Simulation summary

Task: estimate the r2SCAN+D4 result for Heusler Co$_{2}$TiSn.
Answer: atomic volume 13.8 Å³/atom
Measurements on it find a volume of 13.96 Å³/atom (diffraction).